DFT results

monoclinic RuCo5 (space group C2/m, No. 12), (100) surface plane, thickness t = 18.3 Å by r2SCAN (remark: doubtful) => work function 5.14 eV
NbS2Cl2 (space group C2/m), neutral S-on-Cl antisite, 30-atom cell by optB88-vdW => calculated widest gap near the Fermi level 0.817 eV, calculated gap between filled and empty levels 0.162 eV [observed: undoped NbS2Cl2 (C2/m): band gap 1.89 eV (single crystal, 298 K, indirect, optical absorption)]
monoclinic Sn3SSe5 (space group Cm, No. 8) by PBE+D3(BJ) => energy of formation -0.40 eV per atom
orthorhombic HfZrNbN3 (space group Imm2, No. 44), neutral niobium-site vacancy, 30 atoms per supercell, pure elements as reference by MACE-MPA-0 (machine-learned potential) => defect formation energy 0.76 eV
hexagonal La2O3 (space group P-3m1), Zr substituting for La, 1 in 12 by PBE => lattice constant a 3.913 Å, lattice constant c 6.108 Å, mean distance from the doped site to its 7 nearest neighbours 2.281 Å, change in volume per atom -2.454 %
B2 NiAl (space group Pm-3m, No. 221), (110) surface plane, thickness t = 12.1 Å by PBEsol => surface energy 1.83 J/m²
rhombohedral Li2TaNbO6 (space group R3, No. 146) by HSE06@PBE => calculated band gap 5.44 eV
β-Si3N4, (0001) surface plane, thickness t = 5.9 Å by PW91 => ionization potential 6.22 eV
monoclinic Pt3PdSi4 (space group Pm, No. 6), gallium replacing silicon (site 3 of 4), 1-in-16 replacement by PBEsol => density of states within about 0.4 eV of the Fermi level 0.245 states/eV per atom
cubic BaZrO3, iron replacing zirconium, with 25% iron by PBEsol => calculated widest gap near the Fermi level 0.912 eV, calculated gap between filled and empty levels 0.000 eV [observed: undoped BaZrO3 (cubic perovskite, Pm-3m): band gap 5.3 eV]
hexagonal CaCu5 (space group P6/mmm, No. 191), tantalum replacing calcium, with 25% tantalum by PBE => density of states within about 0.4 eV of the Fermi level 0.515 states/eV per atom
CsNiCl3-type CsCdBr3, indium replacing cadmium, 1-in-6 replacement by r2SCAN => substitution energy 0.98 eV
hexagonal ordered Ta0.5Nb0.5P (space group P-6m2, No. 187), (11-20) surface plane, thickness t = 4.9 Å by PBEsol => density of states within about 0.2 eV of the Fermi level 0.972 states/eV per atom
monoclinic TiSiC2 (space group Cm, No. 8), arsenic replacing carbon (site 8 of 8), 1-in-24 replacement by PBE => net spin moment of the cell 1 μB, largest spin moment on one atom 0.093 μB
KInTe2 (space group I4/mcm), (101) surface, 5.7 Å film by PBE => calculated band gap 1.83 eV
RbCd4As3 (space group R-3m), K substituting for Rb, 1 in 4 by LAK => density of states within about 0.4 eV of the Fermi level 0.029 states/eV per atom
orthorhombic Ga2S3 (space group Imm2, No. 44), (100) surface plane, thickness t = 3.6 Å by PBEsol+D3 => electron affinity 3.44 eV
InGaAlAs3 (space group Imm2), (010) surface, 10.3 Å film by WC => ionization potential 4.93 eV
monoclinic GaTe (space group C2/m), sheet, 1 layer by PBE+D3(BJ) => electron affinity 3.73 eV
Rb3Cr2Cl9 (space group P63/mmc), Re substituting for Cr, 1 in 4 by PBEsol => calculated gap between filled and empty levels 0.294 eV
PbCl2-type ThS2, (001) surface plane, thickness t = 12.8 Å by r²SCAN+D3(BJ) (remark: doubtful: it includes the strain energy of another functional's geometry) => surface energy 0.89 J/m²
monoclinic AgCu2Sn (space group P2_1/m, No. 11), (010) surface plane, thickness t = 8.9 Å by PBE => surface energy 0.69 J/m²
Nb2W2S7Se (space group Pm), neutral S vacancy (site 7 of 7), 24-atom cell, from the pure elements by LDA (remark: doubtful: it includes the strain energy of another functional's geometry) => defect formation energy 3.76 eV
SnGeSb4Te8, lead replacing antimony (site 3 of 4) in a sheet, with 12.5% lead by optB88-vdW (remark: doubtful) => work function 4.83 eV
orthorhombic In2O2ClBr (space group Pmm2, No. 25), free-standing 2D crystal, 1-layer slab by LDA => cleavage energy 0.24 J/m²
thortveitite (Sc2Si2O7) (space group C2/m), (110) surface, 15.2 Å film by PBE => ionization potential 7.20 eV
orthorhombic TiVGe2Si2 (space group F222, No. 22) by r2SCAN => density of states within about 0.4 eV of the Fermi level 0.363 states/eV per atom
Al3GaP4 (space group Cm), neutral Al vacancy (site 1 of 3), 32-atom cell by rSCAN (remark: doubtful: the moment doesn't fit the electron count, so bands are partly filled on this k-mesh) => net spin moment of the cell 1.221 μB, largest spin moment on one atom 0.220 μB
cubic Ti2VPt (space group Fm-3m, No. 225), silver replacing platinum, 1-in-8 replacement by r2SCAN (remark: doubtful) => substitution energy 3.13 eV
FeB-type YNi, (001) surface plane, thickness t = 5.4 Å by PBEsol => mean distance to the nearest neighbour 2.524 Å, distance between the film's outermost nuclei 4.082 Å, shortest distance between two atoms 2.454 Å
orthorhombic PbCdSe2 (space group Pmn2_1, No. 31), (100) surface plane, thickness t = 8.1 Å by PBE+D3(BJ) => electron affinity 3.93 eV
zincblende InAs by PET-OMat-S (machine-learned potential) => volume 29.7 Å³ per atom [observed: volume 27.79 Å³/atom (diffraction)]